Simulation summary

rhombohedral Mg₂GeSnO₆ (space group R3, No. 146) by GGA-PBEsol => mean atomic volume 10.5 A^3/atom
orthorhombic La₂CdGa (space group Amm2, No. 38) by RPBE => DOS within ~0.2 eV of E_F 1.120 states/eV per atom, average electron speed at the Fermi level 2.300 10⁵ m/s
tetragonal BST50 (BaSrTi₂O₆) (space group P4/mmm, No. 123), -0.75% strain applied along the [001] axis by PET-OMAD-S (machine-learned potential) (remark: without LO-TO splitting) => highest optical phonon frequency at Γ 721 1/cm
rhombohedral lanthanum ferrite (LaFeO₃) (space group R-3c, No. 167), under 8 GPa pressure by GGA-PBEsol => DOS within ~0.2 eV of E_F 0.531 states/eV per atom, spin polarization P close to the Fermi level -65.67 %, maximum spin magnetic moment on a single atom 2.390 Bohr magnetons; vs measured: LaFeO3 (Pnma) at ambient pressure: ordered moment = 4.6 μB (for Fe)
tetragonal zirconium germanate (ZrGeO₄) (space group I-4m2, No. 119) by MACE-MPA-0 (machine-learned potential) => elastic tensor component C44 46.64 GPa, Poisson's ratio from the Hill-averaged bulk and shear moduli 0.354, longitudinal sound speed in the polycrystalline material 6.948 km s⁻¹, transverse sound velocity v_t of the polycrystalline aggregate 3.303 km s⁻¹, Debye temperature from elastic constants 470.9 K
CsCl-type CaTl (space group Pm-3m, No. 221), sheared by +1.12% between the [001] and [110] axes by DFT-LDA => DOS within ~0.2 eV of E_F 0.472 states/eV per atom, average electron speed at the Fermi level 8.993 10⁵ m/s, strain energy E_s 0.401 meV per atom, shear stress component 0.434 GPa
rock-salt tin monoselenide (space group Fm-3m, No. 225) by r2SCAN+rVV10 => crystallographic density D_x 6.125 g/cm^3, mean nearest-neighbour (NN) spacing 2.992 Å, lattice constant a 5.985 Å, min. NN distance for Sn 2.992 Å; vs measured: a = 6.023 Å (NaCl type); SnSe (orthorhombic, Pnma): density = 6.179 g/cm³ (300 K)
PbGeCO (space group P3m1) by SevenNet-l3i5 (machine-learned potential) (remark: doubtful: it includes the strain energy of another functional's geometry) => enthalpy of formation -0.13 eV atom⁻¹
trigonal tellurium (space group P3₁21, No. 152), sheared by +1.5% between the [1-100] and [11-20] axes by PET-MAD-S 1.6+D3(BJ) (machine-learned potential) (remark: without LO-TO splitting) => highest optical phonon frequency at Γ 136 1/cm; vs measured: unstrained Te (hexagonal (trigonal) tellurium, P3121): highest zone-centre phonon = 141.1 cm⁻¹ (Raman)
Zn2Cd2SeTe3 (space group R3m) by GGA-PBE => direction-averaged hole mass m_h (harmonic mean) 0.173 m₀, arithmetic mean of the Voigt and Reuss shear moduli 17.55 GPa, polycrystalline Young's modulus (Hill) 46.10 GPa, elastic tensor component C11 67.75 GPa, elastic tensor component C12 28.48 GPa
tetragonal Sc₂ZnPb (space group P4/mmm, No. 123), +4.5% strain applied along the [100] axis by DFT-LDA => DOS within ~0.2 eV of E_F 0.707 states/eV per atom, average electron speed at the Fermi level 2.944 10⁵ m/s
tetragonal BaMoO₂S (space group P4/mmm, No. 123) by MACE-MPA-0 (machine-learned potential) (remark: without LO-TO splitting) => highest optical phonon frequency at Γ 340 1/cm
Pt2GeSi (space group P21/m), +1.5% biaxial strain in the (010) plane, other dimensions held by RPBE => DOS within ~0.2 eV of E_F 0.281 states/eV per atom
trigonal GeSi₃ (space group P3m1, No. 156) by GFN1-xTB (tight binding) => minimum optical phonon frequency ω_min at the Γ point (imaginary modes negative) 76.41 1/cm
GaSb (space group Pa-3) by rev-vdW-DF2 (remark: doubtful: it includes the strain energy of another functional's geometry) => enthalpy of formation -0.04 eV atom⁻¹; vs measured: GaSb (F-43m): formation enthalpy = -41.86 kJ/mol (298 K)
hexagonal WNbS₂Te₂ (space group P-6m2, No. 187) by PBE+D3(BJ) => bulk modulus B_0 53 GPa
monoclinic TiMo₂VTe₈ (space group Pm, No. 6), -2.4% (001) biaxial strain by vdW-DF-cx => DOS within ~0.4 eV of E_F 0.517 states/eV per atom
monoclinic In₅P₂AsN₂ (space group Cm, No. 8) by r²SCAN => mean atomic volume 21.6 A^3/atom
GaB3N3P (space group Pmm2) by PBE+D3(BJ) => mean atomic volume 11.8 A^3/atom
cubic Na₄Br₃Cl (space group Pm-3m, No. 221) by GGA-PBEsol => m_e* 0.33 m₀
cubic tetracalcium trialuminate (Ca₄Al₆O₁₃) (space group I-43m, No. 217), -3% (001) biaxial strain by rigid-ion Morse (force field) => mean atomic volume 14.3 A^3/atom; vs measured: unstrained Ca4Al6O13 (I-43m): volume = 15.12 Å³/atom (diffraction)
Ba2YNbO6 (space group Fm-3m), on the lattice of Ba2ScNbO6 by HSEsol => computed band gap 4.52 eV; vs measured: unstrained Ba2YNbO6 (Fm-3m): band gap = 3.8 eV (powder, diffuse reflectance)
rhombohedral CsLuF₄ (space group R-3m, No. 166), keeping the RbLuF₄ lattice by PBE0@PBE => computed band gap 10.20 eV
tetragonal Ce₂TiAlO₆ (space group P4/mmm, No. 123) by GGA-PBEsol => DOS within ~0.2 eV of E_F 1.343 states/eV per atom, spin polarization P close to the Fermi level 97.59 %, maximum spin magnetic moment on a single atom 1.120 Bohr magnetons